Simulation summary

r2SCANh predicts that YCoHfN3 in R3m has a calculated Eg of 1.51 eV.
HSE06+D3 gives C2H4As4O4 in P21/m a calculated Eg of 3.68 eV.
r2SCAN predicts that Zn10W3O16 in P3 (non-spin-polarized) has a calculated Eg of 0.51 eV.
r2SCAN gives In3O4 in C2/c a calculated Eg of 0.00 eV.
HSE06 predicts that Mg2SiO3(OH)2 in P31m has a calculated Eg of 5.61 eV.
r2SCAN predicts that Sc2S3 in Fddd has a calculated Eg of 1.39 eV. In the lab, it shows an optical gap of 2.53 eV (at an unstated temperature, by diffuse reflectance, on a powder).
r2SCAN+U+rVV10 gives Fe2O3 in Pna21 a calculated Eg of 2.19 eV. In the lab, Fe2O3 (Pna21) shows a band gap of 2.1 eV (film, Tauc plot).
r2SCAN gives Y2Si in I4/mcm a calculated Eg of 0.00 eV.
r2SCAN predicts that Li2LaFe4As4 in I4/mmm has a calculated Eg of 0.00 eV.
r2SCAN+U gives NiSc3O6 in P1 a calculated Eg of 1.53 eV.
HSE06 predicts that CoGeS3 in Cc has a calculated Eg of 2.34 eV.
HSE06 predicts that SrHgSb2O7 in P4122 has a calculated Eg of 1.93 eV.
DD-RSH-CAM with spin-orbit coupling gives NbO2F in Cmcm a calculated Eg of 5.68 eV. As measured, NbO2F (ReO3 type, Pm-3m) has an optical gap of 3.1 eV (diffuse reflectance).
r2SCAN gives Zn2InO4 in P-1 a calculated Eg of 0.91 eV.
r2SCAN+rVV10 predicts that GaMoSbSe5 in P1 has a calculated Eg of 0.77 eV.
HSE06 with spin-orbit coupling predicts that HgBH3Te in I-4 has a calculated Eg of 2.79 eV.
r2SCAN gives VCuSi in P21/c a calculated Eg of 0.00 eV.
r2SCAN+rVV10 gives AsF in P21 a calculated Eg of 1.05 eV.
PBEsol predicts that ScFe2GeC in Cmcm has a calculated Eg of 0.00 eV.
r2SCAN+rVV10 gives ZrTa2O7 in P1 a calculated Eg of 3.78 eV.
r2SCAN predicts that Ge2TcO6 in P21/c has a calculated Eg of 1.50 eV.
r2SCAN predicts that NiPd2Zn in P4/mmm has a calculated Eg of 0.00 eV.
r2SCAN+U predicts that Mg2CrRuO6 in R3 has a calculated Eg of 0.87 eV.
r2SCAN+rVV10 predicts that GeSb2Se5 in P21/m has a calculated Eg of 0.00 eV.
r2SCAN gives ScVO4 in P21/c a calculated Eg of 3.50 eV. When ScVO4 (I41/amd) is measured, the optical gap is 3.49 eV (77 K, lowest band of the luminescence excitation spectrum).
HSE06 gives FeGaN2 in P3m1 a calculated Eg of 2.69 eV.
HSE06 gives wakefieldite (YVO4) a calculated Eg of 4.49 eV. As measured, YVO4 (I41/amd) has an optical gap of 4.0 eV (absorption edge, approximate).
HSE06 gives Cd3IrO6 in Ia-3 a calculated Eg of 1.36 eV.
r2SCAN+U predicts that NiTiMoO6 in Pbcn has a calculated Eg of 1.96 eV.
r2SCAN+rVV10 predicts that CrMo5Te8 in P1 has a calculated Eg of 0.00 eV.
r2SCAN gives Sb2SiSe7 in P21 a calculated Eg of 1.85 eV.
r2SCAN+U predicts that CrTc2O2F7 in C2/c has a calculated Eg of 1.02 eV.